DFT results

cubic Cu6SiO8 (F-43m, No. 216) | HSE | volume: 14.6 Å³/atom
tetragonal Cd2Be3O5 (I-4m2, No. 119) | r²SCAN | volume: 9.9 Å³/atom
cubic MnCo2Al (Fm-3m, No. 225) | r²SCAN | volume: 11.3 Å³/atom
CaTl2Se2O8 (R-3m) | HSE | volume: 16.8 Å³/atom
orthorhombic CuCd2ScTe4 (Aem2, No. 39) | r²SCAN | volume: 32.8 Å³/atom
MnS (P42/mnm), at 7.5 GPa | GGA-PBEsol | volume: 16.9 Å³/atom; vs experimental value: MnS (F-43m) at ambient pressure: volume 21.95 Å³/atom (diffraction)
orthorhombic RbAuO2 (Cmcm, No. 63) | GGA-PBEsol | volume: 21.7 Å³/atom; vs experimental value: volume 20.89 Å³/atom (diffraction)
tetragonal SrCo4P3 (P4/mmm, No. 123) | BLYP | volume: 15.4 Å³/atom
tetragonal K4Zn4As2BiSb (I4mm, No. 107) | GGA-PBEsol | volume: 26.3 Å³/atom
monoclinic ordered MgPt2Al0.5Ga1.5 (C2, No. 5) | r²SCAN | volume: 16.7 Å³/atom
rhombohedral Fe3CuSi4 (R3, No. 146) | HSE (remark: doubtful) | volume: 11.2 Å³/atom
trigonal PbHgS2 (P3m1, No. 156) | SCAN | volume: 26.5 Å³/atom
TiZr2C2 (Immm) | r²SCAN | volume: 14.4 Å³/atom
rhombohedral Pb4Sn3Te7 (R3m, No. 160), (0001) plane strained biaxially by -1.2% | r²SCAN | volume: 33.4 Å³/atom
orthorhombic Ti3TaC3 (Cmcm, No. 63) | SOGGA | volume: 11.3 Å³/atom
cubic ordered Ba0.5Ca0.5Ta0.5Nb0.5O3 (F-43m, No. 216), +1% uniaxial deformation along [001] | HSE | volume: 13.2 Å³/atom
triclinic ordered Cd0.75Zn0.25Te0.5Se0.5 (P1, No. 1) | Stillinger-Weber (force field) | volume: 29.3 Å³/atom
triclinic Ba3PbW2O6F8 (P1, No. 1) | PET-OMat-S (machine-learned potential) | volume: 16.5 Å³/atom
tetragonal Ca2Ir4ZnGa3 (P-4m2, No. 115) | PET-OMAD-S (machine-learned potential) | volume: 17.8 Å³/atom
W3Mo3Ni2 (P4mm) | DFT-LDA | volume: 14.0 Å³/atom
rhombohedral Cr2Co3Sn2 (R3m, No. 160) | PET-OMat-S (machine-learned potential) | volume: 14.7 Å³/atom
tetragonal NiCu3Al (I4mm, No. 107) | EAM (force field) (remark: doubtful: it relaxed to a cell whose proportions differ from the given one's by over 8%) | volume: 12.9 Å³/atom
rutile niobium(IV) oxide | r²SCAN | volume: 11.8 Å³/atom; vs experimental value: NbO2 (I41/a): volume 11.71 Å³/atom (diffraction)
HfTiNbSn (P4mm), -1.6% biaxial strain in the (001) plane | HSE | volume: 19.1 Å³/atom
RuNiAl2 (P4/mmm) | GGA-PBEsol | volume: 12.5 Å³/atom
rhombohedral Ag2HfSO6 (R3, No. 146) | TPSS | volume: 12.5 Å³/atom
tetragonal Li5PS (P4/mmm, No. 123) | MS2 | volume: 14.0 Å³/atom
CaCu5-type lanthanum pentanickel | DFT-LDA (remark: doubtful) | volume: 13.2 Å³/atom; vs experimental value: volume 14.46 Å³/atom (diffraction)
hexagonal Mg2Ag3Cd3 (P-6m2, No. 187) | GGA-PBEsol | volume: 18.4 Å³/atom
tetragonal YCr2Si2 (I4/mmm, No. 139), (001) plane strained biaxially by +2% | PET-OMat-S (machine-learned potential) | volume: 16.5 Å³/atom
ReF6 (R-3) | rVV10 | volume: 13.9 Å³/atom
L12 CrPd3 | HSE (remark: doubtful) | volume: 15.0 Å³/atom